hybrid DFT (HSE06) run on Al1 Cu2 Ga1 S2 Se2 in C2 finished: calculated minimum direct band gap = 2.19 eV, calculated density = 4.54 g cm⁻³, formation energy ΔEcp relative to the most competing phases = 29 meV atom⁻¹
hybrid DFT (HSE06) run on Ta2Ni3S8 in Pbam finished: calculated minimum direct band gap = 1.25 eV
HSEsol run on PbBi2S4 in Pnma finished: calculated minimum direct band gap = 1.56 eV, calculated density = 7.32 g cm⁻³, formation energy ΔEcp relative to the most competing phases = 2 meV atom⁻¹ [measured: density 7.04 g/cm³ (galenabismuthite, 298 K, specific gravity)]
hybrid DFT (HSE06) run on Cu1 F1 S1 Sr1 in P4/nmm finished: calculated minimum direct band gap = 2.96 eV [measured: band gap 3.1 eV]
r2SCAN+D4 run on GaS in R-3m finished: calculated minimum direct band gap = 2.10 eV [measured: GaS (3-layer polytype, R-3m): band gap 2.55 eV (film, room-temperature photoluminescence)]
DFT (r2SCAN) run on dipotassium trimolybdate (K2Mo3O10) in C2/c finished: calculated minimum direct band gap = 3.74 eV
hybrid DFT (HSE06) run on Cs1 O3 Pd2 in R-3m finished: calculated minimum direct band gap = 2.20 eV, calculated Eg (with SOC) = 1.81 eV
hybrid DFT (HSE06) run on Ca1 Sc2 Te4 in C2/m finished: calculated minimum direct band gap = 1.47 eV